{"formula": "SnGe3O6", "sg": "R3", "case": "at 0.5 GPa", "xc": "rVV10", "calculated band gap [eV]": 2.85}
{"formula": "NbV3Au4Al4", "sg": "C2/m", "xc": "r2SCAN", "remark": "not the ground state", "net magnetic moment [μB per atom]": 0.57}
{"formula": "rhombohedral Be2Zn3S2Te3", "sg": "R3m, rhombohedral", "xc": "PBEsol", "bulk modulus [GPa]": 62}
{"formula": "cubic MgYZnGa", "sg": "F-43m, cubic", "xc": "PBEsol", "longitudinal speed of sound in a polycrystal [km/s]": 4.653, "transverse speed of sound in a polycrystal [km/s]": 2.661, "elastic Debye temperature [K]": 327.2}
{"formula": "orthorhombic OsN2 (osmium dinitride)", "sg": "Pnnm, orthorhombic", "xc": "PBEsol", "density [g/cm³]": 13.53, "mean distance to the nearest neighbour [Å]": 1.621, "lattice constant a [Å]": 4.108, "lattice constant b [Å]": 4.900, "lattice constant c [Å]": 2.663, "mean distance from the Os site to its 6 nearest neighbours [Å]": 2.071, "expt.": "a = 4.102, b = 4.91, c = 2.714 Å (synchrotron powder XRD at ambient pressure, on the paper's own axes)"}
{"formula": "rhombohedral ordered Bi2Se0.5Te2.5", "sg": "R-3m, rhombohedral", "xc": "LDA", "remark": "without LO-TO splitting", "highest zone-center phonon frequency [cm⁻¹]": 150}
{"formula": "SeS2", "sg": "C2", "xc": "r2SCAN+D3(BJ)", "lattice constant a [Å]": 7.702, "lattice constant c [Å]": 4.595, "density [g/cm³]": 3.098, "mean distance to the nearest neighbour [Å]": 2.109, "β of the conventional cell [°]": 91.16, "shortest distance from Se to its first shell of neighbours [Å]": 2.234}
{"formula": "NiAs-type ScTe", "sg": "P63/mmc", "case": "+3% uniaxial strain along [11-20], other dimensions held", "xc": "LDA", "remark": "without LO-TO splitting", "highest zone-center phonon frequency [cm⁻¹]": 225}